Within optB88-vdW, Bi on the Sn site (BiSn) (next to 1 Ge and 3 Sn) in Sn5Ge2Si5 (space group Pm) (1/10 substitution) is found to have a DOS near E_F (about ±0.4 eV) of 0.182 states/eV per atom.
vanadium iron carbide (VFe5C2) (space group P2_1) was studied in r2SCAN+rVV10 (remark: doubtful), where its E_form equals 0.02 eV atom⁻¹.
Within DFT-r2SCAN, neutral interstitial O (O_{i}) in ordered InP0.375As0.625 (space group R3m) (calculated in a cell of 48 atoms) is found to have a displacement d_max of the most displaced host atom of 0.644 Å.
the Ta-Pd-Pt compound Ta6PdPt (space group Pm-3) was studied in DFT-HSE06 (remark: doubtful: the average over energy may be far from the value at the Fermi level itself, and can even change the other way), where its DOS near E_F (about ±0.4 eV) equals 0.717 states/eV per atom.
A neutral Ga vacancy in InGa2Te4 (space group I-4) (35-atom cell, from the pure elements) was studied in MS0 (remark: doubtful: it includes the strain energy of another functional's geometry), where its defect formation energy equals -1.35 eV.
Within PBEsol+DMFT, the Ta-Ru-Cu compound TaRuCu4 (space group F-43m) is found to have a calculated band gap of 0.00 eV.
Within DFT-r2SCAN, a neutral La monovacancy (VLa) (next to 3 Pt and 4 Zn) in La-Pt-Zn compound La4Pt3Zn (space group Pmm2) (calculated in a cell of 32 atoms) is found to have an average outward relaxation of the first-neighbor shell around the defect of -0.040 Å and a displacement d_max of the most displaced host atom of 0.379 Å.
Within DFT-HSE06, the (010) face of sodium indium oxide (Na5InO4) (space group Pmmn) (15.2 Å thin film) is found to have a calculated E_g^dir of 2.725 eV.
Within DFT-r2SCAN, a neutral Ge antisite on the Ru site (GeRu) in cerium ruthenium germanide (CeRu2Ge2) (space group I4/mmm) (relative to the pure elements, supercell of 25 atoms) (remark: doubtful: it includes the strain energy of another functional's geometry) is found to have a defect formation energy of 2.15 eV.
The (001) face of sodium lithium iridium oxide (Na2Li2IrO4) (space group C2/m) (6.0 Å thin film) was studied in DFT-PBEsol, where its magnetic moment equals 0.11 μ_B/atom.
Within DFT-HSE06, CoPt2Ni3 (space group Cm) is found to have a calculated band gap of 0.00 eV.
Within DFT-PBEsol, ordered Cd0.75Hg0.25S (space group Pm) is found to have a hole effective mass m_h* harmonically averaged over directions of 0.195 m_0 and a ΔH_mix relative to CdS (R3m) and HgS (R3m) of 2.104 meV/atom.
Within DFT-r2SCAN, the (100) face of Ir-Zn compound IrZn8 (space group I4/mmm) (16.3 Å thin film) is found to have an avg. NN distance r_NN of 2.635 Å, a separation of the film's two opposite outermost atomic planes of 14.99 Å and a minimum interatomic distance of 2.573 Å.
Within HSEsol, the (110) face of ordered LiBr0.5I0.5 (space group I-42d) (6.4 Å thin film) is found to have a calculated E_g^dir of 5.576 eV.
Pd on the Pt site (PdPt) (site 1 of 5) in Pt-In-Sn compound Pt12InSn3 (space group P4/mmm) (1/24 substitution) was studied in PET-OMat-S (machine-learned potential), where its substitution energy equals -0.15 eV.
A neutral Nb vacancy in VNbO4 (space group P-6m2) (24-atom cell) was studied in rVV10, where its maximum spin magnetic moment on a single atom equals 0.625 Bohr magnetons.
the Fe-Co-Al compound FeCo5Al6 (space group Cmmm) was studied in DFT-HSE06, where its DOS near E_F (about ±0.4 eV) equals 0.136 states/eV per atom.
Within DFT-PBEsol, a (110) film of TaNiGa (about 12 Å thick, with In for the outermost Ga) is found to have an E_vac − E_F of 4.26 eV.
Within DFT-r2SCAN, Ge on the Ga site (GeGa) in defect stannite zinc selenogallate (space group I-42m) (1/10 substitution) is found to have a substitution energy of 1.96 eV.
Within optPBE-vdW, the Ta-Nb-W-Mo compound TaNb2W2Mo (space group Cmmm) is found to have a DOS near E_F (about ±0.2 eV) of 0.688 states/eV per atom.
Within DFT-HSE06, Pb substituting for Al in Rh3Ga2Al2 (space group R-3m) (1 in 8) is found to have a DOS near E_F (about ±0.4 eV) of 0.333 states/eV per atom.
Within DFT-PBEsol, Pb on the In site (PbIn) (site 2 of 2) in ordered In0.5Ga0.5Sb (space group R3m) (1/8 substitution) is found to have a substitution energy of 0.93 eV.
Within DFT-r2SCAN, Si on the As site (SiAs) (site 2 of 5) in In4Al3P2As5 (space group P1) (1/10 substitution) (remark: doubtful) is found to have a substitution energy of 1.91 eV.
Within optPBE-vdW, a thin (100)-oriented layer of Mg-Hf-Bi compound MgHfBi (thickness ≈ 11 Å, indexed as {110} in the underlying tetragonal cell) is found to have an E_vac − E_F of 4.08 eV.
Within DFT-HSE06, the (110) face of ordered Hg0.5Zn0.5Te (space group I-42d) (11.1 Å thin film) is found to have a calculated E_g^dir of 1.690 eV.
Sn on the Mg site (SnMg) in Mg-Pd-In compound Mg4Pd3In (space group P4/mmm) (1/16 substitution) was studied in HISS, where its DOS near E_F (about ±0.4 eV) equals 0.272 states/eV per atom.
A neutral W-on-Mo antisite in WMoRu5Co (space group Amm2) (32-atom cell) was studied in DFT-r2SCAN, where its average outward relaxation of the first-neighbor shell around the defect equals 0.001 Å and its displacement d_max of the most displaced host atom equals 0.003 Å.
Within HSEsol, the (110) surface of YTaN2O (space group Pmc21) (6.3 Å film) is found to have a calculated band gap of 3.22 eV. Experimentally, bulk YTaN2O (alloy, Pnma) has a band gap of 2.1 eV (diffuse reflectance).
Within MS-B86bl, Ba8Ca (space group I4/mmm) (remark: doubtful: it includes the strain energy of another functional's geometry) is found to have an E_form of 0.03 eV atom⁻¹.
Within PET-OMAD-S (machine-learned potential), Zn2SnGeP4 (space group I-4) is found to have an elastic stiffness c44 of 53.37 GPa, a Hill-averaged Poisson ratio of 0.270, a polycrystalline longitudinal sound velocity of 5.419 km/s, a transverse acoustic velocity v_T in polycrystalline form of 3.044 km/s and an elastic Debye temperature θ_D of 365.7 K.
Within r2SCAN+D3(BJ), Nb on the Hf site (NbHf) (4-fold site) in HfZrS3Te (space group P2/m) (1/4 substitution) (remark: doubtful) is found to have a total magnetization of the cell of 0.250 Bohr magnetons and a maximum spin magnetic moment on a single atom of 0.224 Bohr magnetons.
Within rev-vdW-DF2, CuAl2AsSe2 (space group I-4m2) (remark: doubtful: it includes the strain energy of another functional's geometry) is found to have an E_form of -0.58 eV atom⁻¹.